{"formula": "tetragonal ScPd2In4", "sg": "P4/mmm, no. 123", "xc": "DFT (r2SCAN)", "volume [Å3/atom]": 20}
{"formula": "rhombohedral In2(CN2)3", "sg": "R-3c, no. 167", "xc": "r2SCAN+rVV10", "volume [Å3/atom]": 14}
{"formula": "NaAg3O2", "sg": "Ibam", "xc": "hybrid DFT (HSE06)", "volume [Å3/atom]": 16, "observed": "volume = 16.00 Å³/atom (diffraction)"}
{"formula": "monoclinic Sr4Zn3Ge", "sg": "C2/m, no. 12", "xc": "DFT (r2SCAN)", "volume [Å3/atom]": 31}